Benchmark for C6H18Cl4MnN2 (P21/c)

### Volume
| source | value | notes |
|---|---|---|
| measured | 11.18 Å³/atom | 295 K, diffraction |
| r²SCAN+rVV10 | 10.97 Å³/atom | calculated |